When Cr2SiO4 (Fddd) is measured, the volume is 10.89 Å³/atom (diffraction). Within HSEsol, Cr2SiO4 (Fddd) is found to have an atomic volume of 10.7 Å³ per atom.
Experiment gives SiP2 (Pa-3) a volume of 15.36 Å³/atom (diffraction). Within HSE06 hybrid DFT, cubic silicon diphosphide is found to have an atomic volume of 15.3 Å³ per atom.
As measured, MgCr2O4 (Fd-3m) has a volume of 10.32 Å³/atom (293 K, diffraction). spinel magnesium chromite was studied in r2SCAN+D4, where its atomic volume equals 10.6 Å³ per atom.
Measurements on Na2In2GeSe6 (Cc) find a volume of 28.33 Å³/atom (293 K, diffraction). Na2In2GeSe6 (Cc) was studied in DFT (PBEsol), where its atomic volume equals 28.6 Å³ per atom.
When LaInO3 (Pnma) is measured, the volume is 13.97 Å³/atom (295 K, diffraction). orthorhombic lanthanum indate (Pnma) was studied in DFT-LDA, where its atomic volume equals 13.5 Å³ per atom.
As measured, NbO2 (I41/a) has a volume of 11.72 Å³/atom (diffraction). Within SCAN, alpha-NbO2 (I41/a) is found to have an atomic volume of 11.7 Å³ per atom.
Within DFT (PBE), manganese(II) bromide (P-3m1) is found to have an atomic volume of 31.4 Å³ per atom.
Experiment gives Cu2CoSnS4 (I-42m) a volume of 19.63 Å³/atom (diffraction). Within vdW-DF-cx, stannite copper cobalt tin sulfide is found to have an atomic volume of 18.9 Å³ per atom.
Within vdW-DF-cx, CaV2O6 (C2/m) is found to have an atomic volume of 13.9 Å³ per atom.
Lu5Sn3 (P63/mcm) was studied in DFT (PBE), where its atomic volume equals 26.5 Å³ per atom.
BaCuSeF (P4/nmm) was studied in rev-vdW-DF2, where its atomic volume equals 20.3 Å³ per atom.
Measurements on CoCl2 (R-3m) find a volume of 21.09 Å³/atom (diffraction). Within vdW-DF3-opt2, CdCl2-type cobalt chloride (R-3m) is found to have an atomic volume of 19.8 Å³ per atom.
Experimentally, TaV2 (Fd-3m) has a volume of 15.29 Å³/atom (diffraction). Within AM05, C15 TaV2 (Fd-3m) is found to have an atomic volume of 14.6 Å³ per atom.
Measurements on KOs2O6 (Fd-3m) find a volume of 14.25 Å³/atom (diffraction). KOs2O6 (Fd-3m) was studied in DFT (PBEsol), where its atomic volume equals 14.3 Å³ per atom.
sigma-phase Ta2Al was studied in AM05, where its atomic volume equals 16.6 Å³ per atom.
LuNi (Pnma) was studied in LAK, where its atomic volume equals 19.4 Å³ per atom.